DFT results

When tetragonal S2Si is calculated with HSE12s, the volume per atom is 22.3 Å^3/atom. In experiments on it, the volume is 21.34 Å³/atom (diffraction).

We ran HSE06 on the Ag-Al compound AgAl5 (P-62m) and found that its volume per atom is 16.8 Å^3/atom.